| crystal | space group | case | method | remark | result | observed |
|---|---|---|---|---|---|---|
| titanium tantalum carbide Ti₇TaC₄ | R3m, no. 160 | substitutional Nb impurity at the Ta site, 1 out of 4 | r2SCAN meta-GGA | - | unit-cell edge length a 6.117 angstrom; c lattice constant 14.93 angstrom; avg. dopant–NN distance (3 neighbors) 2.155 angstrom; volume change per atom 0.087 % | - |
| barium tantalum titanium oxide Ba₃Ta₂TiO₉ | P3̄m1, no. 164 | - | r2SCAN meta-GGA | - | unit-cell edge length a 5.757 angstrom; c lattice constant 7.055 angstrom; theoretical density 7.920 g/cm^3; average nearest-neighbor distance 2.188 angstrom; average distance d_avg from Ta to the 6 nearest atoms 2.030 angstrom | - |
| potassium samarium sulfide KSmS₂ | R3̄m, no. 166 | substitutional Ce impurity at the Sm site, 1 out of 7 | DFT (PBEsol) | - | unit-cell edge length a 4.115 angstrom; c lattice constant 21.59 angstrom; avg. dopant–NN distance (6 neighbors) 2.730 angstrom; volume change per atom 0.456 % | - |
| Ni5Cu3In4 | P2/m | - | r2SCAN meta-GGA | - | unit-cell edge length a 5.250 angstrom; unit cell dimension b 4.129 angstrom; c lattice constant 7.736 angstrom | - |
| Rb2Se5 | C2/m | - | HSE06 hybrid DFT | - | unit-cell edge length a 11.14 angstrom; unit cell dimension b 8.624 angstrom; c lattice constant 5.179 angstrom; theoretical density 4.154 g/cm^3; average nearest-neighbor distance 2.724 angstrom; cell angle beta (conventional cell) 114.6 ° | - |
| Fe2Pt4Ni5 | C2/m | - | DFT (PBEsol) | - | unit-cell edge length a 13.30 angstrom; unit cell dimension b 3.695 angstrom; c lattice constant 5.719 angstrom | - |
| CaSCl | C2/m, no. 12 | - | HSE06+D3 | - | unit-cell edge length a 7.199 angstrom; unit cell dimension b 5.146 angstrom; c lattice constant 7.626 angstrom; theoretical density 2.535 g/cm^3; average nearest-neighbor distance 2.597 angstrom; nearest-neighbor distance averaged over S atoms 2.076 angstrom | - |
| intermetallic MnFe₄Pt₄Ni | P4mm, no. 99 | substitutional Ru impurity at the Fe site (site 2 of 4), dopant: Ru, 25% | r2SCAN meta-GGA | not the ground state; doubtful | unit-cell edge length a 2.729 angstrom; c lattice constant 18.43 angstrom; avg. dopant–NN distance (12 neighbors) 2.750 angstrom; volume change per atom 0.916 % | - |
| intermetallic Zr₂V₃Mn | R3̄m, no. 166 | substitutional Ti impurity at the Zr site, 1 out of 8 | r2SCAN meta-GGA | - | unit-cell edge length a 5.279 angstrom; c lattice constant 11.66 angstrom; avg. dopant–NN distance (16 neighbors) 3.000 angstrom; volume change per atom -1.323 % | - |
| Cu3NbS2Te2 | Cmm2 | Bi substituting for Te, 1 in 8 | r2SCAN meta-GGA | - | unit-cell edge length a 8.004 angstrom; unit cell dimension b 8.220 angstrom; c lattice constant 5.709 angstrom; avg. dopant–NN distance (4 neighbors) 2.723 angstrom; volume change per atom -0.025 % | - |
| potassium nitride K₃N | P6₃/mcm, no. 193 | substitutional P impurity at the N site, dopant: P, 25% | r2SCAN meta-GGA | - | unit-cell edge length a 7.709 angstrom; c lattice constant 7.685 angstrom; avg. dopant–NN distance (6 neighbors) 3.127 angstrom; volume change per atom 5.492 % | - |
| tin platinum selenide SnPtSe₄ | P3̄m1, no. 164 | - | r²SCAN+rVV10 | - | unit-cell edge length a 3.773 angstrom; c lattice constant 11.63 angstrom | - |
| intermetallic Ba₈ZnGa₂ | C2/m, no. 12 | - | DFT (PBEsol) | - | unit-cell edge length a 20.43 angstrom; unit cell dimension b 5.710 angstrom; c lattice constant 7.859 angstrom; theoretical density 4.928 g/cm^3; average nearest-neighbor distance 3.366 angstrom; cell angle beta (conventional cell) 106.7 ° | - |
| Tl₂MnGeCl₆ | R3̄, no. 148 | - | r2SCAN meta-GGA | not the ground state | unit-cell edge length a 7.260 angstrom; c lattice constant 17.42 angstrom | - |
| ordered Hg₀.₅Zn₀.₅Te | I4̄2d, no. 122 | - | HSE06 hybrid DFT | - | unit-cell edge length a 6.358 angstrom; c lattice constant 12.65 angstrom; theoretical density 6.770 g/cm^3; average nearest-neighbor distance 2.709 angstrom; closest atom–atom distance 2.667 angstrom | - |
| intermetallic MnFe₈Pt₃ | P2/m, no. 10 | - | DFT (PBEsol) | not the ground state | unit-cell edge length a 5.144 angstrom; unit cell dimension b 3.780 angstrom; c lattice constant 8.122 angstrom | - |
| rubidium silver zinc selenide RbAgZnSe₂ | C2/m, no. 12 | substitutional Mg impurity at the Zn site, 1 out of 6 | r2SCAN meta-GGA | - | unit-cell edge length a 6.069 angstrom; unit cell dimension b 14.07 angstrom; c lattice constant 6.590 angstrom; avg. dopant–NN distance (4 neighbors) 2.582 angstrom; volume change per atom 0.441 % | - |
| niobium tungsten carbide Nb₃WC₄ | R3̄m, no. 166 | - | r2SCAN meta-GGA | - | unit-cell edge length a 3.148 angstrom; c lattice constant 30.80 angstrom | - |
| UIrGa5 | P4/mmm | Al substituting for Ga (12-fold site), 1 in 20 | r2SCAN meta-GGA | - | unit-cell edge length a 4.313 angstrom; c lattice constant 6.669 angstrom; avg. dopant–NN distance (12 neighbors) 2.961 angstrom; volume change per atom -0.012 % | - |
| SrCa2O3 | P-3m1 | - | HSE06 hybrid DFT | - | unit-cell edge length a 3.482 angstrom; c lattice constant 8.549 angstrom; theoretical density 3.992 g/cm^3; average nearest-neighbor distance 2.449 angstrom; closest atom–atom distance 2.433 angstrom | - |
| lanthanum tungsten oxide La₂WO₆ | P2₁/c, no. 14 | - | HSE06 hybrid DFT | - | unit-cell edge length a 5.637 angstrom; unit cell dimension b 6.110 angstrom; c lattice constant 9.479 angstrom | - |
| ErPt | Pnma | - | DFT (PBEsol) | - | unit-cell edge length a 7.009 angstrom; unit cell dimension b 4.368 angstrom; c lattice constant 5.564 angstrom; theoretical density 14.13 g/cm^3; average nearest-neighbor distance 2.842 angstrom; closest atom–atom distance 2.816 angstrom | a = 6.906, b = 4.451, c = 5.509 Å (polycrystal, diffraction, on the paper's own axes) |
| arsenopyrite-type RhSb₂ | - | - | r2SCAN meta-GGA | - | unit-cell edge length a 6.657 angstrom; unit cell dimension b 6.605 angstrom; c lattice constant 6.735 angstrom; theoretical density 8.659 g/cm^3; average nearest-neighbor distance 2.627 angstrom; cell angle beta (conventional cell) 116.2 ° | a = 6.616, b = 6.56, c = 6.686 Å (powder, on the paper's own axes), density 8.89 g/cm³ (X-ray density) |
| Mg3Y3PdGa2 | P31m | Ca substituting for Y, 1 in 9 | r2SCAN meta-GGA | - | unit-cell edge length a 7.356 angstrom; c lattice constant 4.304 angstrom; avg. dopant–NN distance (11 neighbors) 3.270 angstrom; volume change per atom 0.655 % | - |
| In₆GaP₃As₄ | R3m, no. 160 | - | r2SCAN meta-GGA | - | unit-cell edge length a 4.214 angstrom; c lattice constant 72.33 angstrom | - |
| potassium thallium lead bromide KTlPb₂Br₆ | R3, no. 146 | substitutional Te impurity at the Br site (site 1 of 2), 1 out of 18 | HSE06 hybrid DFT | - | unit-cell edge length a 8.094 angstrom; c lattice constant 20.78 angstrom; avg. dopant–NN distance (4 neighbors) 3.287 angstrom; volume change per atom 0.411 % | - |
| cesium indium bismuth iodide Cs₂InBiI₆ | R3̄, no. 148 | substitutional Sb impurity at the Bi site, 1 out of 4 | r2SCAN meta-GGA | - | unit-cell edge length a 9.038 angstrom; c lattice constant 21.01 angstrom; avg. dopant–NN distance (6 neighbors) 3.038 angstrom; volume change per atom -0.623 % | - |
| V2MoMn | P4/mmm | - | r2SCAN meta-GGA | - | unit-cell edge length a 4.186 angstrom; c lattice constant 2.974 angstrom | - |
| Sn₄PtS₈Se₂ | P3m1, no. 156 | - | r²SCAN+D3(BJ) | - | unit-cell edge length a 3.669 angstrom; c lattice constant 29.24 angstrom | - |
| indium aluminum antimonide In₄Al₃Sb₇ | Cm, no. 8 | substitutional Bi impurity at the Sb site (site 5 of 7), 1 out of 21 | r2SCAN meta-GGA | - | unit-cell edge length a 19.72 angstrom; unit cell dimension b 4.524 angstrom; c lattice constant 11.07 angstrom; avg. dopant–NN distance (4 neighbors) 2.868 angstrom; volume change per atom 0.396 % | - |
| hafnium titanium nickel germanide Hf₂TiNi₄Ge₄ | Immm, no. 71 | - | r2SCAN meta-GGA | - | unit-cell edge length a 3.877 angstrom; unit cell dimension b 6.414 angstrom; c lattice constant 12.74 angstrom | - |
| vanadium platinum sulfide VPt₂S₆ | P3̄m1, no. 164 | substitutional Fe impurity at the vanadium site, 1 out of 4 | r²SCAN+rVV10 | - | unit-cell edge length a 3.501 angstrom; c lattice constant 15.67 angstrom; avg. dopant–NN distance (6 neighbors) 2.379 angstrom; volume change per atom -0.173 % | - |